DFT results

Task: estimate the rVV10 result for cinnabar-type HgSe.
Answer: cell volume per atom 27.6 Å3/atom
Experimentally, HgSe (F-43m) has a volume of 27.98 Å³/atom (diffraction).